Calculated properties

When ordered In0.5Ga0.5As (space group Cm, No. 8) is calculated with r2SCAN+D3(BJ), the calculated E_g^dir is 0.312 eV. Experimentally, In0.5Ga0.5As (alloy, F-43m) has a band gap of 0.75 eV. We ran PBE+U on CaCrF5 (space group C2/c, No. 15) and found that its volume is 14.8 Å³ per atom. Experiment gives it a volume of 14.11 Å³/atom (diffraction). When B2 TiRu (space group Pm-3m, No. 221) ((001) biaxial strain, ε = -2.4%) is calculated with DFT-PBE, the frequency of the lowest Γ-point optical mode (negative values denote imaginary frequencies) is 233.4 cm^-1. When FeS (space group P4/nmm) is calculated with rev-vdW-DF2 (remark: doubtful), the unit-cell edge length c is 4.973 angstrom. Measurements on it find a = 3.68, c = 5.031 Å (PbO structure). We ran DFT-PBE on ordered CsTa0.5Nb0.5O3 (space group P4/mmm, No. 123) and found that its calculated energy band gap is 1.38 eV. We ran DFT (LDA) on CdSnS2 (space group R3m, No. 160) (ε = +1.5% along [1-100], all other strain components zero) and found that its m_h* (harmonic average over directions) is 0.257 m₀, its E_strain is 0.983 meV per atom and its uniaxial stress (+ tensile, − compressive) is 0.823 GPa. When ordered MoSe1.25Te0.75 (space group P3m1, No. 156) is calculated with PET-OMat-S+D3(BJ) (machine-learned potential), the K_0 is 50 GPa. When TlO4Cl (space group F-43m, No. 216) ((110) biaxial strain, ε = +1.5%) is calculated with DFT-PBE (remark: doubtful), the m_h* (harmonic average over directions) is 3.485 m₀. When ordered GaP0.25As0.5Sb0.25 (space group R3m, No. 160) (lattice fixed to that of Al4PAs2Sb) is calculated with DFT-PBEsol, the mean nearest-neighbour distance is 2.451 angstrom and the ⟨d⟩ from the Ga site to its 4 NNs is 2.492 angstrom. When L12 ScGa3 is calculated with DFT-PBE, the c44 is 34.67 GPa, the VRH Poisson's ratio is 0.287, the v_L (polycrystal) is 4.518 km/s, the S-wave velocity of the polycrystalline material is 2.468 km/s and the θ_D from elastic constants is 315.6 K. We ran DFT (r2SCAN) on Pd6ZnBBi (space group P-6, No. 174) and found that its D(E) averaged from about 0.2 eV below to about 0.2 eV above E_F is 0.427 states/eV per atom. When FeNiBi2 (space group Cmmm, No. 65) is calculated with MACE-MPA-0 (machine-learned potential), the K_0 is 79 GPa.